Calculated properties

crystal & symmetry & system & method & remark & result & experiment \\
\hline
IrTiP & #157 & - & r²SCAN & - & length of lattice vector a 6.235 Å; c 3.738 Å & - \\
orthorhombic Mo1 O4 P1 & Cmcm & - & r²SCAN & not the ground state & length of lattice vector a 5.251 Å; b-axis length 8.041 Å; c 6.687 Å & - \\
ordered AlP$_{0.8}$Sb$_{0.2}$ & #160 & substitutional sulfur impurity at the phosphorus site (site 1 of 4), 1-in-12 replacement & r²SCAN & - & length of lattice vector a 3.969 Å; c 48.51 Å; average of the 4 shortest interatomic distances from the doping site 2.455 Å; change in average atomic volume -0.368 % & - \\
PdCoP & #129 & - & r²SCAN & - & length of lattice vector a 3.585 Å; c 5.798 Å & - \\
HgZnS2 & Pmc21 & Cd substituting for Hg, 25% Cd & HSE06 & - & length of lattice vector a 3.978 Å; b-axis length 6.962 Å; c 6.562 Å; average of the 4 shortest interatomic distances from the doping site 2.539 Å; change in average atomic volume -0.192 % & - \\
Rh$_{3}$CeB & #221 & - & PBEsol & - & length of lattice vector a 4.178 Å; mass per unit volume 10.47 g/cc; average nearest-neighbor distance 2.262 Å; average distance from Rh to its 2 nearest neighbors 2.089 Å & a = 4.176 Å (diffraction) \\
Si$_{4}$C & #12 & - & r²SCAN & - & length of lattice vector a 6.110 Å; b-axis length 3.528 Å; c 14.95 Å & - \\
Ga$_{6}$P$_{2}$As$_{3}$Sb & #6 & substitutional lead impurity at the gallium site (next to 1 As and 3 P), 1-in-12 replacement & r²SCAN & - & length of lattice vector a 7.019 Å; b-axis length 4.072 Å; c 9.966 Å; average of the 4 shortest interatomic distances from the doping site 2.707 Å; change in average atomic volume 4.110 % & - \\
Sc$_{6}$AsSe$_{5}$ & #12 & - & r²SCAN & - & length of lattice vector a 6.706 Å; b-axis length 11.63 Å; c 6.710 Å; mass per unit volume 4.977 g/cc; average nearest-neighbor distance 2.678 Å; average distance from As to its 6 nearest neighbors 2.635 Å & - \\
LiNiH3 & R-3m & - & r²SCAN & - & length of lattice vector a 4.539 Å; c 5.571 Å; mass per unit volume 3.441 g/cc; average nearest-neighbor distance 1.739 Å; average distance from Li to its 12 nearest neighbors 2.271 Å & - \\
PdV$_{2}$ & #227 & - & r²SCAN & - & length of lattice vector a 6.886 Å & - \\
beta-moly disilicide & - & substitutional magnesium impurity at the silicon site, 1-in-18 replacement & r²SCAN & - & length of lattice vector a 4.633 Å; c 6.545 Å; average of the 10 shortest interatomic distances from the doping site 2.669 Å; change in average atomic volume 1.454 % & - \\
Al$_{4}$CuMo & #123 & - & r²SCAN & - & length of lattice vector a 3.949 Å; c 6.544 Å & - \\
FrPbF3 & R3c & - & HSE06 & - & length of lattice vector a 6.962 Å; c 16.57 Å & - \\
Al$_{2}$Ba$_{3}$O$_{6}$ & #139 & - & r²SCAN & - & length of lattice vector a 3.863 Å; c 21.78 Å; mass per unit volume 5.742 g/cc; average nearest-neighbor distance 2.112 Å; average distance from Al to its 5 nearest neighbors 1.932 Å & - \\
SnSb11 & P3m1 & - & r²SCAN & - & length of lattice vector a 4.314 Å; c 23.25 Å & - \\
AgY$_{4}$ & #87 & - & r²SCAN & - & length of lattice vector a 8.945 Å; c 3.688 Å & - \\
WRh3 & P63/mmc & V substituting for W, 1 in 6 & r²SCAN & - & length of lattice vector a 5.453 Å; c 4.331 Å; average of the 12 shortest interatomic distances from the doping site 2.695 Å; change in average atomic volume -0.684 % & - \\
silicon(IV) sulfide (SiS$_{2}$) & #14 & substitutional zinc impurity at the silicon site, 1-in-12 replacement & r²SCAN+D3(BJ) & - & length of lattice vector a 6.197 Å; b-axis length 7.720 Å; c 5.877 Å; average of the 4 shortest interatomic distances from the doping site 2.297 Å; change in average atomic volume -0.302 % & - \\
L12 Ir$_{3}$Nb & - & substitutional cobalt impurity at the iridium site, 8.33% Co doping & r²SCAN & - & length of lattice vector a 3.880 Å; average of the 12 shortest interatomic distances from the doping site 2.715 Å; change in average atomic volume -1.459 % & - \\
Ag2B2SSe3 & P1 & - & r²SCAN & - & length of lattice vector a 5.714 Å; b-axis length 5.992 Å; c 9.956 Å; mass per unit volume 5.759 g/cc; average nearest-neighbor distance 2.156 Å; average distance from S to its 2 nearest neighbors 1.932 Å & - \\
CdCu$_{2}$SiS$_{4}$ & #31 & substitutional tin impurity at the copper site, 1-in-8 replacement & r²SCAN & - & length of lattice vector a 7.528 Å; b-axis length 6.613 Å; c 6.382 Å; average of the 4 shortest interatomic distances from the doping site 2.768 Å; change in average atomic volume 3.917 % & - \\
Pd$_{6}$Ca$_{8}$Sr & #148 & - & r²SCAN & - & length of lattice vector a 8.695 Å; c 18.24 Å; mass per unit volume 4.366 g/cc; average nearest-neighbor distance 3.000 Å; minimum interatomic distance 2.988 Å & - \\
Mo$_{5}$W$_{4}$Nb & #123 & - & r²SCAN & - & length of lattice vector a 3.168 Å; c 15.89 Å & - \\
L12 SnPd$_{3}$ & #221 & - & r²SCAN & - & length of lattice vector a 4.008 Å & a = 3.978 Å (ordered Cu3Au type) \\
TiNb$_{2}$Hf$_{2}$C$_{5}$ & #160 & substitutional zirconium impurity at the titanium site, 1-in-4 replacement & r²SCAN & - & length of lattice vector a 3.205 Å; c 39.28 Å; average of the 6 shortest interatomic distances from the doping site 2.285 Å; change in average atomic volume 1.288 % & - \\
Bi$_{3}$ScSe$_{6}$ & #11 & - & PBEsol & - & length of lattice vector a 11.75 Å; b-axis length 3.983 Å; c 11.89 Å; mass per unit volume 7.110 g/cc; average nearest-neighbor distance 2.782 Å; lattice angle β of the conventional cell 106.0 deg & - \\
MgHgTe2 & Pmn21 & - & r²SCAN & - & length of lattice vector a 4.629 Å; b-axis length 9.191 Å; c 6.509 Å; mass per unit volume 5.759 g/cc; average nearest-neighbor distance 2.807 Å; average distance from Te to its 4 nearest neighbors 2.823 Å & - \\
AlB2-type scandium diboride & - & - & r²SCAN & - & length of lattice vector a 3.143 Å; c 3.524 Å & a = 3.15, c = 3.52 Å (diffraction) \\
Al$_{2}$LaC$_{2}$ & #164 & - & r²SCAN & - & length of lattice vector a 3.498 Å; c 6.597 Å & - \\
Sc$_{3}$SiS$_{2}$ & #12 & - & r²SCAN & - & length of lattice vector a 6.485 Å; b-axis length 11.32 Å; c 3.739 Å & - \\
α-copper(I) gallium oxide & - & substitutional chromium impurity at the copper site, 25% Cr doping & r²SCAN & - & length of lattice vector a 2.968 Å; c 17.42 Å; average of the 2 shortest interatomic distances from the doping site 1.952 Å; change in average atomic volume 1.714 % & - \\